Computed values

In the lab, SiS2 (I-42d) shows a volume of 21.34 Å³/atom (diffraction). rev-vdW-DF2 gives silicon(IV) sulfide (SiS2) (P42/nmc, #137) a V/N of 21 Å^3/atom.